{"formula": "Cs2Na", "sg": "P-3m1", "xc": "r2SCAN+rVV10", "V/N [Å³/atom]": 90.2}
{"formula": "cubic Sc2O3", "sg": "Ia-3", "xc": "r2SCAN+rVV10", "V/N [Å³/atom]": 11.8, "experimental value": "volume = 11.96 Å³/atom (diffraction)"}
{"formula": "SnS", "sg": "R3", "xc": "r2SCAN+rVV10", "V/N [Å³/atom]": 26.4, "experimental value": "SnS (Pnma): volume = 24.54 Å³/atom (diffraction)"}
{"formula": "TiV2Tc2", "sg": "P4/mmm", "xc": "DFT (r2SCAN)", "V/N [Å³/atom]": 14.0}
{"formula": "thallium vanadium fluoride Tl2VF4", "sg": "I4/mmm, tetragonal", "xc": "r2SCAN+U", "V/N [Å³/atom]": 17.1}
{"formula": "NiAs2O4", "sg": "P4_2/mbc, tetragonal", "xc": "r2SCAN+U+rVV10", "V/N [Å³/atom]": 13.5}
{"formula": "Li2BaCaAl2N4", "sg": "P2_1/c, monoclinic", "xc": "DFT (r2SCAN)", "V/N [Å³/atom]": 12.8}
{"formula": "Sn3Br4F8", "sg": "P2_1/c, monoclinic", "xc": "rev-vdW-DF2", "V/N [Å³/atom]": 23.8}
{"formula": "magnesium gallium fluoride MgGaF5", "sg": "C2/c, monoclinic", "xc": "DFT (r2SCAN)", "V/N [Å³/atom]": 11.8}
{"formula": "RbAl3Sn2As6", "sg": "I-4m2", "xc": "r2SCAN+rVV10", "V/N [Å³/atom]": 26.3}
{"formula": "Ti5Hg3B4CN", "sg": "P3m1, trigonal", "xc": "DFT (r2SCAN)", "V/N [Å³/atom]": 12.2}
{"formula": "half-Heusler TiCoAs", "xc": "DFT (r2SCAN)", "V/N [Å³/atom]": 14.4}
{"formula": "AgIn5Se4S4", "sg": "F-43m, cubic", "xc": "r2SCAN+rVV10", "V/N [Å³/atom]": 24.4}
{"formula": "lithium iron oxide Li3FeO4", "sg": "I-43m, cubic", "xc": "r2SCAN+U", "V/N [Å³/atom]": 8.2}
{"formula": "yttrium gallium antimonide Y8Ga15Sb", "sg": "P3m1, trigonal", "xc": "DFT (r2SCAN)", "V/N [Å³/atom]": 21.2}
{"formula": "magnesium beryllium tin phosphide MgBeSn2P4", "sg": "I-4, tetragonal", "xc": "hybrid DFT (HSE06)", "V/N [Å³/atom]": 22.2}
{"formula": "iron cobalt silicide Fe3Co2Si5", "sg": "P2_12_12_1, orthorhombic", "xc": "DFT (r2SCAN)", "V/N [Å³/atom]": 10.8}
{"formula": "Sr5Sc12TeSe24", "sg": "P1", "xc": "HSEsol", "V/N [Å³/atom]": 26.7}
{"formula": "Ba2BiSbO6", "sg": "R-3, rhombohedral", "xc": "DFT (r2SCAN)", "V/N [Å³/atom]": 15.7, "experimental value": "volume = 15.66 Å³/atom (diffraction)"}
{"formula": "Ti4Ge2N3", "sg": "P6_3/mmc, hexagonal", "xc": "DFT (r2SCAN)", "V/N [Å³/atom]": 11.9}
{"formula": "Dy5Co(BO3)6", "sg": "P-3, trigonal", "xc": "DFT (r2SCAN)", "V/N [Å³/atom]": 11.1}
{"formula": "In4Se3", "sg": "Pnnm", "xc": "r2SCAN+rVV10", "V/N [Å³/atom]": 27.7}
{"formula": "hafnium tin sulfide HfSnS4", "sg": "P2/c, monoclinic", "xc": "HSE06+D3", "V/N [Å³/atom]": 21.8}
{"formula": "barium niobium vanadium oxide Ba3Nb2VO9", "sg": "P-3m1, trigonal", "xc": "DFT (r2SCAN)", "V/N [Å³/atom]": 13.6}
{"formula": "Rb3Rh3Sn4O14", "sg": "P1", "xc": "DFT (r2SCAN)", "V/N [Å³/atom]": 16.6}
{"formula": "strontium tantalum oxide Sr11Ta3O18", "sg": "C2/c, monoclinic", "xc": "r2SCANh", "V/N [Å³/atom]": 15.4}
{"formula": "Th2TiC2Se2", "sg": "I4/mmm", "xc": "DFT (r2SCAN)", "V/N [Å³/atom]": 19.0}
{"formula": "sodium hafnium nitride NaHf2N3", "sg": "P-3m1, trigonal", "xc": "DFT (r2SCAN)", "V/N [Å³/atom]": 12.6}
{"formula": "MgScBO4", "sg": "Pnma, orthorhombic", "xc": "DFT (r2SCAN)", "V/N [Å³/atom]": 9.6}
{"formula": "LiMg2Al2NbSi2O12", "sg": "P2_1, monoclinic", "xc": "DFT (r2SCAN)", "V/N [Å³/atom]": 11.1}
{"formula": "intermetallic La3Cu4Sn4", "sg": "Immm, orthorhombic", "xc": "DFT (r2SCAN)", "V/N [Å³/atom]": 22.9}
{"formula": "intermetallic Sr7CuBi2", "sg": "Cmc2_1, orthorhombic", "xc": "r2SCAN+rVV10", "V/N [Å³/atom]": 40.7}